| Compound | Space group | Case | Theory | Remark | Result | measured |
|---|---|---|---|---|---|---|
| TiTaO4 | P2/c, No. 13 | - | optPBE-vdW | - | electronic density of states near the Fermi level (within about 0.4 eV) 0.403 states/eV per atom; spin polarization around the Fermi energy 72.16 %; maximum site-projected spin moment 0.782 μ_B | - |
| Mn2CoAl | F-43m | -0.75% biaxial strain in the (110) plane | HSE | - | net magnetization 2.0 μ_B/atom | Mn2CoAl (F-43m): net moment 0.482 μB/atom (on a polycrystal) |
| Lu5BiSe4 | Immm, No. 71 | on the lattice of Sc5BiSe4 | GGA-PBEsol | - | electronic density of states near the Fermi level (within about 0.2 eV) 0.383 states/eV per atom; GH 43.95 GPa; Young's modulus E in the Hill approximation 117.5 GPa; VRH Poisson's ratio 0.337; longitudinal wave speed cL in a polycrystal 4.016 km/s; vt (polycrystal) 1.990 km/s | - |
| BaCu2TiS4 | I222, No. 23 | - | HSE | - | a-axis lattice constant 6.048 Å; lattice constant b 7.453 Å; cell length c 8.201 Å; density ρ 3.958 g cm⁻³; average nearest-neighbour interatomic distance 2.339 Å; minimum first-shell distance around S 2.193 Å | - |
| CdPbSSe | R3m, No. 160 | - | PET-OMat-S (machine-learned potential) | - | volume per atom 33 Å3/atom | - |
| molybdenum monoarsenide | Cmcm, No. 63 | - | r²SCAN | - | bulk modulus B 191 GPa | - |
| Pd8Ni3Pt | P1, No. 1 | +1.6% uniaxial strain along [100] | r²SCAN | - | volume per atom 14 Å3/atom | - |
| Zn3Sn3Se4Te2 | C2/m, No. 12 | - | SevenNet-0 (machine-learned potential) | - | softest optical mode frequency at q = 0 (negative if unstable) -113.0 cm^-1 | - |
| Y3P2 | R-3m | - | r²SCAN | - | formation energy from the elements -1.5 eV atom⁻¹ | - |
| stannite Cu2CdSiTe4 | I-42m | - | GGA-PBEsol | - | bulk modulus B 56 GPa | - |
| In4Pb | P-3m1, No. 164 | - | TM | - | volume per atom 26 Å3/atom | - |
| ScTa2Al4 | I4/mmm, No. 139 | - | PET-MAD-S 1.6 (machine-learned potential) | - | formation energy from the elements -0.4 eV atom⁻¹ | - |
| HgZn4S2Se3 | R3m, No. 160 | - | Stillinger-Weber (force field) | - | GH 27.78 GPa; Young's modulus E in the Hill approximation 73.84 GPa; elastic stiffness coefficient c11 111.4 GPa; elastic stiffness coefficient c12 52.40 GPa; elastic stiffness coefficient c13 50.96 GPa; elastic stiffness coefficient c33 116.4 GPa | - |
| Sr2ZrPdO6 | Fm-3m, No. 225 | - | MACE-MPA-0 (machine-learned potential) | - | softest optical mode frequency at q = 0 (negative if unstable) -136.6 cm^-1 | - |
| PtAgRu6 | P2/m, No. 10 | - | r²SCAN | without LO-TO splitting | highest optical phonon frequency at Γ 244 cm^-1 | - |
| Pd3Sb2 | Ibam, No. 72 | - | GGA-PBEsol | - | volume per atom 19 Å3/atom | - |
| CuNCO | P21/m, No. 11 | +1.5% biaxial strain in the (001) plane | HSE06+D3 | - | theoretical direct gap Eg,dir 4.654 eV; strain-induced change in total energy 0.247 meV atom⁻¹; mean in-plane stress σ∥ (positive = tensile) 0.276 GPa | - |
| ZrInSn | Cmcm | - | BEEF-vdW | doubtful: it includes the strain energy of another functional's geometry | formation energy from the elements -0.3 eV atom⁻¹ | - |
| Mo4SeTe7 | Pm, No. 6 | - | vdW-DF-cx | - | electron band mass 0.79 m_0 | - |
| Hf2Nb2C3 | C2/m, No. 12 | - | GGA-PBEsol | - | volume per atom 13 Å3/atom | - |
| TaVAl6 | Cmmm, No. 65 | - | GGA-PBEsol | - | electronic density of states near the Fermi level (within about 0.4 eV) 0.248 states/eV per atom; energy relative to the ordered P4/mmm structure 1.127 meV atom⁻¹ | - |
| Ga3BP4 | I-42m, No. 121 | - | r²SCAN | - | volume per atom 18 Å3/atom | - |
| Pd3Al | I4/mmm | - | HSE | doubtful: it includes the strain energy of another functional's geometry | formation energy from the elements -0.8 eV atom⁻¹ | - |
| BaBi2O4 | Fd-3m | - | r²SCAN | doubtful | hole effective mass (harmonic mean over directions) 2.780 m_0 | - |
| PZT 50/50 | Pmm2, No. 25 | -1.5% biaxial strain in the (001) plane | DFT-LDA | - | theoretical VBM–CBM gap 2.2 eV | - |
| ZrTi2Ta6 | C2/m | - | SOGGA11 | - | theoretical VBM–CBM gap 0.0 eV | - |
| LaBiAl2O6 | P-3m1 | - | r²SCAN | - | theoretical direct gap Eg,dir 2.982 eV | - |
| AsS2 | P-3m1 | - | vdW-DF3-opt2 | - | formation energy from the elements -0.1 eV atom⁻¹ | - |
| CoAg | R-3m | at 2 GPa | EAM (force field) | - | volume per atom 14 Å3/atom | - |
| La5Sn4 | C2/m, No. 12 | - | r²SCAN | - | electronic density of states near the Fermi level (within about 0.2 eV) 0.647 states/eV per atom | - |
| Fe2PtPdNi4 | Pmm2 | - | GGA-PBEsol | - | electronic density of states near the Fermi level (within about 0.2 eV) 0.822 states/eV per atom; spin polarization around the Fermi energy -61.17 %; maximum site-projected spin moment 2.999 μ_B | - |
| hexagonal tantalum diboride | - | +3.6% uniaxial strain along [11-20], other dimensions held | PET-MAD-S 1.6 (machine-learned potential) | - | softest optical mode frequency at q = 0 (negative if unstable) 375.9 cm^-1 | - |